Simulation summary

At the PBEsol+SOC level, Cr₃Co (Pmmm) shows a density of states within about 0.2 eV of the Fermi level of 1.147 states/eV per atom. According to r2SCAN+rVV10, WC-type ZrSe (P6̄m2) has a density of states within about 0.2 eV of the Fermi level of 0.087 states/eV per atom. According to MACE-MPA-0 (machine-learned potential), CrCo₅ (P4/mmm) has a lowest optical phonon at the zone centre (negative if imaginary) of 107.1 cm⁻¹. According to DFT (LDA), InN (F4̄3m) (at 2.5 GPa) has a volume of 15.0 Å³ per atom. When InN (P63mc) at ambient pressure is measured, the volume is 15.39 Å³/atom (diffraction). According to DFT-HSE06, ZrTiIr₆ (P4/mmm) has a density of states within about 0.2 eV of the Fermi level of 0.523 states/eV per atom. According to DD-RSH-CAM, YGaTe3 (Cmc21) has a calculated band gap of 1.33 eV. According to DFT-r2SCAN, Li₂ScMnSe₄ (P2/m) has a density of states within about 0.4 eV of the Fermi level of 0.227 states/eV per atom, a spin polarisation near the Fermi level of 92.96 % and a largest spin moment on one atom of 4.093 μB. At the DFT-PBEsol level, ScNiSn (F4̄3m) shows an elastic constant C44 of 36.13 GPa, a Poisson's ratio (Hill average) of 0.314, a longitudinal speed of sound in a polycrystal of 5.028 km/s, a transverse speed of sound in a polycrystal of 2.621 km/s and an elastic Debye temperature of 328.3 K. According to SevenNet-l3i5 (machine-learned potential), Pd₆Pt₂Ag (Immm) has a volume of 15.8 Å³ per atom. At the DFT-r2SCAN level, Hf3Ti2In (Cmmm) (at 3 GPa) shows a density of states within about 0.2 eV of the Fermi level of 1.111 states/eV per atom. According to DFT-r2SCAN, LaY₃Se₈ (Cm) has an electron effective mass of 1.15 electron masses. At the HSE12s level, SrIrGe₂ (R3̄m) (+2.25% biaxial strain in the (0001) plane, other dimensions held) shows a calculated band gap of 0.00 eV. At the DFT (LDA) level, TaAs (I4₁md) (remark: without LO-TO splitting) shows a highest zone-center phonon of 262 cm⁻¹. Experiment gives TaAs (I41md) a highest zone-centre phonon of 261 cm⁻¹ (at room temperature, by polarised Raman scattering, on a single crystal). According to DFT-PBEsol, Tl₃VO₄ (Imm2) has a volume of 19.0 Å³ per atom. At the DFT-HSE06 level, Sc4HfTiIr6 (C2/m) (+1% biaxial strain in the (100) plane, other dimensions held) shows a density of states within about 0.4 eV of the Fermi level of 0.258 states/eV per atom, an energy relative to the unstrained cell of 4.633 meV/atom and a mean in-plane stress, positive in tension of 4.500 GPa. At the DFT-PBEsol level, BaSeBr (Immm) (-3% uniaxial strain along [010]) shows a lowest optical phonon at the zone centre (negative if imaginary) of 36.93 cm⁻¹, a mean electronic relative permittivity of 4.149 and a long-wavelength refractive index (mean over directions) of 2.037. At the optB88-vdW level, α-V₂O₅ (Pmmn) (+3% biaxial strain in the (100) plane, other dimensions held) shows a calculated smallest direct gap of 2.213 eV. In experiments on unstrained V2O5 (Pmmn), the smallest direct gap is 2.3 eV (powder, diffuse reflectance). According to GAM, stannite Cu₂ZnSnSe₄ (+2% biaxial strain in the (110) plane) has a lowest optical phonon at the zone centre (negative if imaginary) of 51.20 cm⁻¹. At the DFT-HSE06 level, TiIr (Cmcm) shows a volume of 14.7 Å³ per atom. Measurements on TiIr (P4/mmm) find a volume of 14.74 Å³/atom (diffraction). At the DFT-PBEsol level, MgNi₂Si₂ (I4/mmm) shows a phonon-limited resistivity at 300 K of 15.6 μΩ cm. At the DFT-HSE06 level, Sc₂RuCo (P4/mmm) shows a density of states within about 0.2 eV of the Fermi level of 0.309 states/eV per atom and a mean Fermi velocity of 8.220 10⁵ m/s. According to rVV10, Zn₂Al₂S₂Se₃ (P3̄m1) has an electron effective mass of 0.27 electron masses. According to rigid-ion Morse (force field), Ba₃SnTi₂O₉ (P3̄m1) has a volume of 13.2 Å³ per atom. According to DFT-PBEsol, Ga2Al3P4As (Imm2) (-2.4% biaxial strain in the (010) plane) (remark: doubtful) has a mean electronic relative permittivity of 9.383 and a long-wavelength refractive index (mean over directions) of 3.063.